ordered Na0.5Li0.5InTe2 in I422 by DFT-PBEsol => density 5.497 g/cm3, nearest-neighbor distance averaged over all atoms 2.974 Å, lattice parameter along the a axis 8.108 Å, c-axis length 7.076 Å, average distance from Na to its 10 nearest neighbors 3.455 Å, average distance from Li to its 10 nearest neighbors 3.455 Å
CuAu-ordered GaAs0.5P0.5 by DFT-PBE => density 4.583 g/cm3, nearest-neighbor distance averaged over all atoms 2.420 Å, average distance from P to its 4 nearest neighbors 2.405 Å, average distance from As to its 4 nearest neighbors 2.465 Å
ScAl4InN6 in C2/m by DFT-r2SCAN => density 5.063 g/cm3, nearest-neighbor distance averaged over all atoms 2.034 Å, lattice parameter along the a axis 9.471 Å, length of lattice vector b 4.325 Å, c-axis length 5.929 Å, ∠(a, c) of the conventional cell 108.2 °
Ti8V2C3N3 in P3m1 by DFT-PBE => density 5.070 g/cm3, nearest-neighbor distance averaged over all atoms 2.202 Å, lattice parameter along the a axis 2.989 Å, c-axis length 23.82 Å, average distance from V to its 12 nearest neighbors 2.913 Å
MgGeAs2 in I-42d by DFT-PBE => density 4.011 g/cm3, nearest-neighbor distance averaged over all atoms 2.515 Å, lattice parameter along the a axis 6.020 Å, c-axis length 11.28 Å, average distance from As to its 4 nearest neighbors 2.555 Å
beta-Y2Si2O7 in C2/m by DFT-PBEsol => density 4.030 g/cm3, nearest-neighbor distance averaged over all atoms 1.746 Å, lattice parameter along the a axis 6.854 Å, length of lattice vector b 8.966 Å, c-axis length 4.740 Å, ∠(a, c) of the conventional cell 101.8 ° [expt.: density = 4.02 g/cm³ (β, theoretical (X-ray) density), a = 6.9, b = 8.98, c = 4.72 Å (on the paper's own axes)]
Sr5Sb2PO12 in P-1 by DFT-PBE => density 5.319 g/cm3, nearest-neighbor distance averaged over all atoms 2.030 Å, lattice parameter along the a axis 5.784 Å, length of lattice vector b 5.810 Å, c-axis length 8.405 Å, average distance from Sb to its 6 nearest neighbors 2.158 Å
Sr2MnSnO6 in P-3m1 by DFT-PBE => density 5.069 g/cm3, nearest-neighbor distance averaged over all atoms 2.085 Å, lattice parameter along the a axis 5.654 Å, c-axis length 5.264 Å, average distance from Sr to its 9 nearest neighbors 2.779 Å
ordered LiSe0.75S0.25 in P3m1 by DFT-r2SCAN => density 3.318 g/cm3, nearest-neighbor distance averaged over all atoms 2.520 Å, lattice parameter along the a axis 4.130 Å, c-axis length 10.05 Å, mean nearest-neighbour distance of S 2.293 Å, mean nearest-neighbour distance of Se 2.383 Å
Mg2CoRhNi4C2 in I4/mmm by DFT-PBEsol => density 7.058 g/cm3, nearest-neighbor distance averaged over all atoms 2.047 Å, lattice parameter along the a axis 5.365 Å, c-axis length 7.671 Å, average distance from Co to its 2 nearest neighbors 1.835 Å, average distance from Rh to its 2 nearest neighbors 2.000 Å
Pd5Pt3Se8 in P1 by DFT-PBEsol => density 9.330 g/cm3, nearest-neighbor distance averaged over all atoms 2.430 Å, lattice parameter along the a axis 6.706 Å, length of lattice vector b 6.710 Å, c-axis length 6.918 Å, average distance from Pd to its 4 nearest neighbors 2.440 Å
LaYScTl9 in P3m1 by DFT-PBEsol => density 11.34 g/cm3, nearest-neighbor distance averaged over all atoms 3.224 Å, lattice parameter along the a axis 6.674 Å, c-axis length 8.020 Å, average distance from La to its 12 nearest neighbors 3.352 Å, average distance from Y to its 12 nearest neighbors 3.320 Å
ordered Al0.75Ga0.25BNAs in P-6m2 by PBE+D3(BJ) => density 3.768 g/cm3, nearest-neighbor distance averaged over all atoms 1.880 Å, lattice parameter along the a axis 6.526 Å, c-axis length 6.566 Å, average distance from Al to its 3 nearest neighbors 1.871 Å, average distance from Ga to its 3 nearest neighbors 1.924 Å
SnSiGe4C6 in Cm by DFT-r2SCAN => density 5.714 g/cm3, nearest-neighbor distance averaged over all atoms 1.956 Å, lattice parameter along the a axis 16.99 Å, length of lattice vector b 3.264 Å, c-axis length 5.662 Å, ∠(a, c) of the conventional cell 109.4 °
TlAgAl2F8 in I4/mmm by DFT-PBEsol => density 5.351 g/cm3, nearest-neighbor distance averaged over all atoms 1.973 Å, lattice parameter along the a axis 5.088 Å, c-axis length 12.43 Å, average distance from Tl to its 8 nearest neighbors 2.863 Å, average distance from Ag to its 8 nearest neighbors 2.863 Å
ordered Cs0.25Rb0.75Au in Im-3m by DFT-r2SCAN => density 6.832 g/cm3, nearest-neighbor distance averaged over all atoms 3.595 Å, lattice parameter along the a axis 8.302 Å, average distance from Cs to its 8 nearest neighbors 3.595 Å, average distance from Rb to its 8 nearest neighbors 3.595 Å
AlIn3N4 in P3m1 by DFT-PBE => density 6.073 g/cm3, nearest-neighbor distance averaged over all atoms 2.069 Å, lattice parameter along the a axis 3.457 Å, c-axis length 11.29 Å, average distance from Al to its 4 nearest neighbors 2.017 Å, average distance from In to its 4 nearest neighbors 2.153 Å
ordered Cs0.5Rb0.5Au in P4/mmm by DFT-r2SCAN => density 6.873 g/cm3, nearest-neighbor distance averaged over all atoms 3.635 Å, average distance from Cs to its 8 nearest neighbors 3.635 Å, average distance from Rb to its 8 nearest neighbors 3.635 Å
Si7Ge in P-43m by DFT-PBE => density 2.688 g/cm3, nearest-neighbor distance averaged over all atoms 2.377 Å, lattice parameter along the a axis 5.499 Å, average distance from Si to its 4 nearest neighbors 2.377 Å, average distance from Ge to its 4 nearest neighbors 2.409 Å
AlB3Sb2As2 in Pm by DFT-r2SCAN => density 5.071 g/cm3, nearest-neighbor distance averaged over all atoms 2.217 Å, lattice parameter along the a axis 6.518 Å, length of lattice vector b 3.704 Å, c-axis length 12.46 Å, ∠(a, c) of the conventional cell 99.79 °
Na3YIn2S6 in C2/m by DFT-PBEsol => density 3.777 g/cm3, nearest-neighbor distance averaged over all atoms 2.697 Å, lattice parameter along the a axis 6.649 Å, length of lattice vector b 11.52 Å, c-axis length 7.013 Å, ∠(a, c) of the conventional cell 108.4 °
Y3Sb2As in Immm by DFT-PBE => density 5.760 g/cm3, nearest-neighbor distance averaged over all atoms 2.994 Å, lattice parameter along the a axis 4.273 Å, length of lattice vector b 6.098 Å, c-axis length 12.95 Å, average distance from Sb to its 6 nearest neighbors 3.078 Å
Sn2SiGeO8 in Immm by DFT-r2SCAN => density 6.265 g/cm3, nearest-neighbor distance averaged over all atoms 1.859 Å, lattice parameter along the a axis 6.002 Å, length of lattice vector b 6.352 Å, c-axis length 6.481 Å, average distance from Ge to its 6 nearest neighbors 1.919 Å
VMn7CN in P4/mmm by DFT (LDA) (remark: doubtful) => density 7.647 g/cm3, nearest-neighbor distance averaged over all atoms 1.977 Å, lattice parameter along the a axis 5.161 Å, c-axis length 3.763 Å, average distance from N to its 6 nearest neighbors 1.826 Å, average distance from C to its 6 nearest neighbors 1.861 Å